Computed values

formula & symmetry & case & lab value & theory & remark & result \\
\hline
SrSi2-type barium disilicide & - & - & BaSi2 (Pnma): longitudinal speed of sound 4.1 km/s (measured sound velocity), Debye temperature 260 K & PET-OMat-S (machine-learned potential) & - & longitudinal speed of sound in a polycrystal 4.426 km/s; transverse speed of sound in a polycrystal 2.353 km/s; elastic Debye temperature 264.6 K \\
delafossite LuAgO$_{2}$ & - & - & - & HSE06@PBE & - & computed smallest direct gap 4.585 eV \\
CuPt-ordered InGaAs$_{2}$ & R3m & - & - & PET-OMat-S (machine-learned potential) & - & bulk modulus 51 GPa \\
Hf2Ti3C5 & R-3m & +1% biaxial strain in the (0001) plane & - & DFT (PBE) & - & volume 11.3 Å³ per atom \\
rhombohedral PbZnSeTe & R3m & - & - & r2SCAN+rVV10+SOC & - & energy of formation -0.33 eV per atom \\
TaVSe5 & Cmmm & - & - & DFT (PBEsol) & without LO-TO splitting & top optical phonon 332 cm⁻¹ \\
rock-salt rubidium chloride & - & - & volume 35.60 Å³/atom (diffraction) & r2SCAN meta-GGA & - & volume 36.1 Å³ per atom \\
monoclinic MnSbSe$_{2}$I & C2/m & spins alternating (001) planes & - & WC & - & largest spin moment on one atom 4.155 μB \\